- triclinic C26H32N10NiS2 (P-1): r²SCAN+rVV10 cell volume per atom 9.9 Å³ per atom
- orthorhombic YCu6Al5 (Fddd): r2SCAN cell volume per atom 14.2 Å³ per atom
- C18H28N2O2 (P-1): r²SCAN+rVV10 cell volume per atom 7.8 Å³ per atom
- CsRb4P4 (C2/m): r²SCAN+rVV10 cell volume per atom 31.1 Å³ per atom
- tetragonal SrAu3Ge (P4/nmm): r2SCAN cell volume per atom 22.1 Å³ per atom; vs lab value: volume = 21.52 Å³/atom (110 K, diffraction)
- V3Ni7 (C2/m): r2SCAN cell volume per atom 11.1 Å³ per atom
- Cs4Zn2PbSn (Amm2): r2SCAN cell volume per atom 44.7 Å³ per atom
- Sr8Sb5At (I-4): r²SCAN+rVV10 cell volume per atom 35.9 Å³ per atom
- Ba6NiPt2 (C2/m): r²SCAN+rVV10 cell volume per atom 43.5 Å³ per atom
- Cs3As2Br9 (P-3m1): r²SCAN+rVV10 cell volume per atom 33.7 Å³ per atom
- monoclinic Ni5Sn3 (C2/c): r2SCAN cell volume per atom 14.3 Å³ per atom
- CaScBi (P4/nmm): r²SCAN+rVV10 cell volume per atom 28.4 Å³ per atom